Within CHGNet 0.3.0 (machine-learned potential), L21 Co2FeGa (+0.75% strain applied along the [111] axis) is found to have a frequency of the lowest Γ-point optical mode (negative values denote imaginary frequencies) of 132.8 cm-1.

IrPt2 (C2/m) was studied in PBEsol+SOC, where its mean density of states in a window of roughly ±0.4 eV centred on EF equals 1.380 states/eV per atom.

ZnHg3S4 (R3m) was studied in MACE-MPA-0 (machine-learned potential), where its V/N equals 25.3 Å³/atom.

Within HSE06, HfNb2O8Sr (P-3m1) is found to have a theoretical bandgap of 5.85 eV.

AsGa3In3Sb5 (P3m1) was studied in r²SCAN, where its E_f equals -0.24 eV per atom.

Within PET-MAD-S 1.6 (machine-learned potential), BaLi2Pd (R-3m) is found to have an E_f of -0.24 eV per atom.

AgHfTa (P4/nmm) was studied in PBEsol, where its incompressibility equals 151 GPa.

Within PBEsol, AgSeTl (Pnma) (-2.4% (010) biaxial strain) is found to have a V/N of 23.0 Å³/atom. In the lab, unstrained AgSeTl (Pnma) shows a volume of 25.11 Å³/atom (diffraction).

Within rev-vdW-DF2, Al3In5 (Amm2) is found to have a mean density of states in a window of roughly ±0.4 eV centred on EF of 0.462 states/eV per atom.

AsPS4Ti4 (P2/m) was studied in HSE06+D3(BJ), where its E_f equals -1.38 eV per atom.

BrHIY (P63mc) was studied in vdW-DF-cx, where its E_f equals -1.64 eV per atom.

As2Ga3In2Sb3 (R3m) (-1% (10-10) biaxial strain) was studied in r2SCAN0, where its V/N equals 27.8 Å³/atom.